DFT results

Calculations on La₂Y₂Ge₂O (I4/mmm, tetragonal) with GGA-PBEsol yield a volume of 24 Å^3/atom. Calculations on D019 MoIr₃ with r2SCAN+rVV10 yield a volume of 14 Å^3/atom. Experiment gives it a volume of 14.29 Å³/atom (diffraction). Calculations on cubic Laves phase TiCr₂ (biaxial ε∥ = -3%, (001) plane) with GGA-PBEsol yield a volume of 13 Å^3/atom. Experimentally, unstrained TiCr2 (P63/mmc) has a volume of 14.05 Å³/atom (diffraction). Calculations on NaInI₄ (I-4, tetragonal) with HSE yield a volume of 53 Å^3/atom. As measured, NaInI4 (P21/c) has a volume of 42.34 Å³/atom (diffraction). With LAK, we obtain for CaMgZnAl (F-43m) (at 6 GPa) a volume of 19 Å^3/atom. With GGA-PBEsol, we obtain for CoPd₃Ni₈ (C2/m, monoclinic) a volume of 12 Å^3/atom. Calculations on KLiO (P4/nmm, tetragonal) with r²SCAN yield a volume of 13 Å^3/atom. Calculations on Pb₄ZnTeSe₄ (I4/m, tetragonal) with PET-OMAD-S (machine-learned potential) yield a volume of 27 Å^3/atom. With GGA-PBEsol, we obtain for CuCNO (P6₃mc, hexagonal) a volume of 12 Å^3/atom. Calculations on VCr₃S₆ (R-3, rhombohedral) with HISS (remark: not the ground state) yield a volume of 18 Å^3/atom. Calculations on Mo₂ReSSe₅ (Cm, monoclinic) (biaxial ε∥ = -2.4%, (001) plane) with r2SCAN+D3(BJ) yield a volume of 19 Å^3/atom. Calculations on P₂Sb₂S₃ (R-3m, rhombohedral) with HSE06+D3(BJ) yield a volume of 19 Å^3/atom. With rVV10, we obtain for pyrite-type SiO₂ (Pa-3, cubic) a volume of 8 Å^3/atom. Experiment gives SiO2 (P3221) a volume of 12.54 Å³/atom (diffraction). With SevenNet-l3i5 (machine-learned potential), we obtain for Rb₂KPdCl₅F (Cm, monoclinic) a volume of 29 Å^3/atom. With r²SCAN, we obtain for TaCu (P-6m2, hexagonal) a volume of 15 Å^3/atom. With PET-MAD-S 1.6 (machine-learned potential), we obtain for TlPbGaF6 (P3) a volume of 16 Å^3/atom. With HSE, we obtain for SrNiSi₃ (Fmm2, orthorhombic) a volume of 17 Å^3/atom. With GGA-PBEsol, we obtain for InGa₂N₃ (I-4m2, tetragonal) a volume of 13 Å^3/atom. With SevenNet-0 (machine-learned potential), we obtain for BaPdPO₆ (P312, trigonal) a volume of 14 Å^3/atom. With r²SCAN, we obtain for Ba2CdWO6 (I4/m) (at 6 GPa) a volume of 14 Å^3/atom. With GGA-PBEsol, we obtain for YGe₃ (Cmcm, orthorhombic) a volume of 20 Å^3/atom. Calculations on HfTi₂Fe₂OsAl₆ (Cm, monoclinic) with HISS yield a volume of 14 Å^3/atom. With GGA-PBEsol, we obtain for Cu₂InGaSe₄ (I-4, tetragonal) ([110] axis strained uniaxially by -1%) a volume of 23 Å^3/atom. With MS-PBEl, we obtain for SrCaRh₂Zn (Imm2, orthorhombic) a volume of 22 Å^3/atom.